Computed values

Within PBEsol, MgCd3Se4 (P-43m) is found to have a G_VRH of 15.15 GPa, a Young's modulus (Voigt–Reuss–Hill average) of 41.34 GPa, an elastic stiffness coefficient c11 of 62.20 GPa, an elastic stiffness coefficient c12 of 45.05 GPa and an elastic stiffness coefficient c44 of 22.18 GPa.
Sn2GeSi (P3m1) was studied in PBEsol, where its average DOS within approximately ±0.2 eV of the Fermi level equals 0.266 states/eV per atom and its avg. Fermi velocity vF equals 4.561 10⁵ m/s.
tetragonal Y₂CoPtB (P4/mmm) (-1.5% biaxial strain in the (110) plane) was studied in HSE06, where its cell volume per atom equals 18.0 Å^3/atom.
Within HSE06, SrHfO3 (R3c) (on the lattice of SrTiO3) is found to have a computed direct gap Eg,dir of 6.184 eV. When SrHfO3 (Pnma) is measured, the band gap is 6.1 eV (film, spectroscopic ellipsometry).
triclinic PdTe₅ (P1̄) was studied in PET-OMat-S (machine-learned potential), where its maximum phonon frequency at Γ (simulation cell) equals 160.6 cm^-1.
Within r²SCAN+D3(BJ), rhombohedral ordered InSe₀.₇₅S₀.₂₅ (R3m) (+1% uniaxial strain along [11-20]) is found to have a lowest q = 0 optical phonon frequency ν_opt (minus sign if imaginary) of 18.07 cm^-1.
Within HSE06, WC-type MoN (P6̄m2) is found to have a cell volume per atom of 9.9 Å^3/atom. When MoN (P63mc) is measured, the volume is 10.01 Å³/atom (diffraction).
Within r²SCAN, tetragonal HfSnS₄ (I4̄) is found to have a reciprocal of the direction-averaged inverse hole effective mass of 1.222 mₑ.
orthorhombic LiO₂Cl (Cmcm) (at 1 GPa) was studied in GW (G0W0@HSE06), where its computed VBM–CBM gap equals 6.95 eV.
wurtzite InN (P6₃mc) (-1.6% uniaxial strain along [11-20]) was studied in r²SCAN, where its cell volume per atom equals 15.5 Å^3/atom. Experimentally, unstrained InN (P63mc) has a volume of 15.39 Å³/atom (diffraction).
Within BEEF-vdW, rhombohedral In₃Te₄ (R3̄m) (+0.75% uniaxial strain along [1-100]) is found to have a cell volume per atom of 33.6 Å^3/atom.
spinel MgV₂O₄ (Fd3̄m) (+3% biaxial strain in the (001) plane, other dimensions held) was studied in r²SCAN-L (remark: not the ground state), where its average DOS within approximately ±0.4 eV of the Fermi level equals 0.548 states/eV per atom, its spin polarization near EF equals 99.23 % and its largest on-site spin moment equals 1.842 μB. When MgV2O4 (Fd-3m) is measured, the ordered moment is 0.47 μB (for V, the component along c, at a low temperature, by neutron diffraction, on a single crystal).
tetragonal Sr₃Sc₂O₅Te (P4/mmm) was studied in PBEsol, where its computed VBM–CBM gap equals 2.28 eV.
Within r²SCAN, Mg3Cu2In (P4/mmm) (remark: doubtful: the k-mesh, or the interpolation on it, may be too coarse; without LO-TO splitting) is found to have an ω_max(Γ) of 262 cm^-1.
Within PBEsol, tetragonal CaZnSi₃ (I4mm) (remark: doubtful) is found to have a c-axis Drude plasma frequency of 2.771 eV and a ρ0 × λ (∥ c) of 47.90 10⁻¹⁶ Ω m².
Within EAM (force field), purple plague (AuAl₂) (Fm3̄m) (+1.2% biaxial strain in the (001) plane) is found to have an energy relative to the unstrained structure of -1.507 meV atom⁻¹ and a mean biaxial stress (tension positive) of -0.873 GPa.